Compound	Space group	Functional	Mean atomic volume [Å3/atom]	lab value
Gd$_{3}$Yb$_{3}$Tl$_{2}$N	R3m	r2SCAN	25.8	-
Pt7Ga3	C2/m	PBE	15.4	-
SiO$_{2}$	R$\bar{3}$	r2SCAN	17.9	SiO2 (P3221): volume = 13.03 Å³/atom (diffraction)
Pd$_{3}$TlH	Pm$\bar{3}$m	r2SCAN	13.7	-
Mn$_{2}$IrGe	I4/mmm	r2SCAN	14.2	-
Sr$_{2}$ClF$_{3}$	P$\bar{3}$m1	r2SCAN	17.5	-
LiScPtSi	F-43m	r2SCAN	14.7	-
CoMnO$_{2}$	Pna2$_{1}$	r2SCAN+U	12.6	-
LiCrGeO$_{4}$	Imma	r2SCAN	9.9	-
Li3FeF6	P-31c	r2SCAN+U	10.3	-
MnO(OH)	P2$_{1}$2$_{1}$2$_{1}$	r2SCAN+U	8.3	MnO(OH) (Pnma): volume = 8.72 Å³/atom (diffraction)
Li$_{2}$CrO$_{4}$	Fddd	PBE	14.4	Li2CrO4 (R-3): volume = 12.68 Å³/atom (diffraction)
CuScS$_{2}$	R3m	r2SCAN	18.5	CuScS2 (P3m1): volume = 18.40 Å³/atom (diffraction)
Na4SiO4	P-421c	PBE	13.2	Na4SiO4 (P-1): volume = 12.71 Å³/atom (diffraction)
TaRuSb	F$\bar{4}$3m	r2SCAN	19.4	-
TlSrF3	R3c	r2SCAN+rVV10	19.4	-